crystal; symmetry; case; functional; remark; result; measured
3R-WS₂; -; -; vdW-DF-cx; -; volume 17.7 Å³/atom; volume 17.74 Å³/atom (diffraction)
orthorhombic MnWB₄; No. 71; -; PBEsol+DMFT; -; "largest lasting moment of a d shell in the paramagnet 2.428 μB; largest instantaneous moment of a d shell 2.901 μB"; -
monoclinic Cd₃ZnSe₃Te; No. 6; (010) biaxial strain, ε = -1.6%; Stillinger-Weber (force field); -; volume 27.3 Å³/atom; -
chalcopyrite GaAlAs₂; -; -; PET-OMat-S (machine-learned potential); -; energy of formation -0.40 eV/atom; -
monoclinic B₃AlSb₄; No. 6; -; r²SCAN+D3(BJ); doubtful: the gap is so narrow that the bands may be crossed or inverted; theoretical smallest direct gap 0.235 eV; -
cubic ScRhNiZn; No. 216; -; r²SCAN; -; volume 14.1 Å³/atom; -
rhombohedral KAgF₂; No. 166; -; LDA; -; theoretical smallest direct gap 3.260 eV; -
SrGeNb2O8; C2/m; -3% biaxial strain in the (001) plane; PBEsol; without LO-TO splitting; top optical phonon 896 cm-1; -
tetragonal Lu₂PdAg; No. 123; -; MACE-MPA-0 (machine-learned potential); -; volume 21.6 Å³/atom; -
tetragonal Hf₃Si₂; No. 127; -; PBEsol; without LO-TO splitting; top optical phonon 420 cm-1; -
monoclinic Cd₂Sn₂AsSb₃; No. 5; -1.5% strain applied along the [100] axis; GAM; -; lowest optical phonon at the zone centre (negative if imaginary) 37.04 cm⁻¹; -
tetragonal NbPd₄; No. 87; -; vdW-DF2; -; density of states within about 0.2 eV of the Fermi level 0.831 states/eV per atom; -
Ba3MgAg2; P4/mmm; on the lattice of Ca3MgAg2; MS0; -; density of states within about 0.2 eV of the Fermi level 0.919 states/eV per atom; -
tetragonal Rh₂FeSb; No. 139; -; r²SCAN; -; volume 14.9 Å³/atom; -
orthorhombic Ti₂Cr; No. 63; (001) biaxial strain, ε = -1.5%; PBEsol; -; theoretical band gap 0.00 eV; -
tetragonal FeAu₂Sb; No. 139; -; HSE12s; not the ground state; "density of states within about 0.2 eV of the Fermi level 0.275 states/eV per atom; spin polarisation near the Fermi level -2.49 %; largest spin moment on one atom 3.728 μB"; -
cubic HfO₂; No. 205; -; LDA; -; highest zone-centre vibration of the computed cell 711.2 cm⁻¹; -
GeTiO4; Cc; +2% biaxial strain in the (100) plane; PBEsol; -; volume 21.8 Å³/atom; -
monoclinic SrH₂PbO₂BrCl; No. 8; -; r²SCAN; -; "shortest distance from Sr to its first shell of neighbours 2.486 Å; longest distance from Sr to its first shell of neighbours 2.560 Å"; -
orthorhombic LaTaN₂O; No. 46; -; r²SCAN; -; hole mass (harmonic mean over directions) 1.467 m_e; -
rhombohedral YCd₂NbO₆; No. 146; -; SevenNet-l3i5+D3(BJ) (machine-learned potential); -; bulk modulus 144 GPa; -
cubic KAg₃TiSe₄; No. 215; -; HSE06; -; "theoretical smallest direct gap 2.710 eV; hole mass (harmonic mean over directions) 0.645 m_e"; -
ZrVAg; P4/nmm; at 7.5 GPa; LDA+SOC; -; density of states within about 0.2 eV of the Fermi level 0.780 states/eV per atom; -
monoclinic Hf₂MoVN₂; No. 6; -; SevenNet-l3i5 (machine-learned potential); without LO-TO splitting; top optical phonon 522 cm-1; -